Formula & Space group & Case & Theory & Remark & Largest spin moment on one atom [μB] & measured \\
\hline
α-PbCl2-type MnF2(001) surface & - & 13.7 Å thick film & GGA-PBEsol & not the ground state & 4.312 & - \\
orthorhombic VAgCs2S4 & Fddd, orthorhombic & Sn substitutional on vanadium (Sn(V)), 25% Sn-doped & r²SCAN & - & 0.091 & - \\
monoclinic PaCs2F7 & C2/c, monoclinic & neutral H interstitial (H(i)), 40 atoms/cell & vdW-DF2 & doubtful: differences from other cells or methods may come from unequal k-meshes, smearings or other settings & 0.383 & - \\
tetragonal Cr2TeO6(001) surface & P4_2/mnm, tetragonal & 13.7 Å thick film & HSE03 & - & 2.608 & - \\
rhombohedral TbLiSe2(11-20) surface & R-3m, rhombohedral & 8.1 Å thick film & GGA-PBEsol & - & 5.870 & - \\
tetragonal Al2Ru & I4/mmm, tetragonal & Pb substitutional on Ru (Pb(Ru)), 4.17% Pb-doped & HSE06 & - & 0.196 & - \\
trigonal W2Nb2S5Te3 & P3m1, trigonal & vanadium substitutional on Nb (site 2 of 2), substitution level 1/6 & HISS & - & 1.936 & - \\
GdCrO4 & I41/amd & - & HSE06 & - & 6.950 & ordered moment = 6.8 μB (for Gd, 2 K, neutron powder diffraction) \\